monoclinic La2Ag3Al in Cm was studied in GGA-PBEsol, where its mean atomic volume equals 23.1 Å³ per atom.

NbRuSi in P-6m2 (+3% biaxial strain in the (10-10) plane) was studied in r²SCAN, where its mean atomic volume equals 15.3 Å³ per atom.

Within LDA, rhombohedral vanadium sesquisulfide in R-3c (at 6 GPa) is found to have a mean atomic volume of 14.1 Å³ per atom.

Within r²SCAN, hexagonal LiClF2 in P6_3/mmc is found to have a mean atomic volume of 13.2 Å³ per atom.

Within r²SCAN+D3(BJ), hexagonal GeSiC2 in P-6m2 is found to have a mean atomic volume of 15.0 Å³ per atom.

Within r²SCAN+D3(BJ)-ATM, double perovskite tricalcium tungstate is found to have a mean atomic volume of 12.7 Å³ per atom. Experimentally, Ca3WO6 (P21/c) has a volume of 12.91 Å³/atom (diffraction).

CaScZn4 in Pmmm (+2% biaxial strain in the (001) plane) was studied in r²SCAN, where its mean atomic volume equals 19.4 Å³ per atom.

MgScCu4 in F-43m (-2% uniaxial strain along [111]) was studied in HSE, where its mean atomic volume equals 14.7 Å³ per atom.

Within GGA-PBEsol, rock-salt YSb in Fm-3m is found to have a mean atomic volume of 28.6 Å³ per atom. Measurements on it find a volume of 29.28 Å³/atom (diffraction).

Within PET-MAD-S 1.6 (machine-learned potential), tetragonal BaSrCuO2Se in I4/mmm (+0.5% biaxial strain in the (001) plane) is found to have a mean atomic volume of 19.0 Å³ per atom.

tetragonal AlLaZnIn2 in I-4m2 was studied in OFR2, where its mean atomic volume equals 23.1 Å³ per atom.

Within HSE, C15 NbCo2 in Fd-3m (+2% uniaxial strain along [111]) is found to have a mean atomic volume of 12.4 Å³ per atom. In experiments on unstrained NbCo2 (Fd-3m), the volume is 12.95 Å³/atom (diffraction).

orthorhombic HfVCSi in Pmn2_1 was studied in PET-MAD-S 1.6 (machine-learned potential), where its mean atomic volume equals 13.6 Å³ per atom.

tetragonal LaRuP in P4/nmm was studied in GGA-PBEsol, where its mean atomic volume equals 20.8 Å³ per atom.

Within rev-vdW-DF2, AlTe in P63/mmc is found to have a mean atomic volume of 25.3 Å³ per atom.

Within GGA-PBEsol, orthorhombic Y2NiZnSi2 in Pmm2 (at 2.5 GPa) (remark: doubtful: it relaxed to a cell whose proportions differ from the given one's by over 8%) is found to have a mean atomic volume of 17.7 Å³ per atom.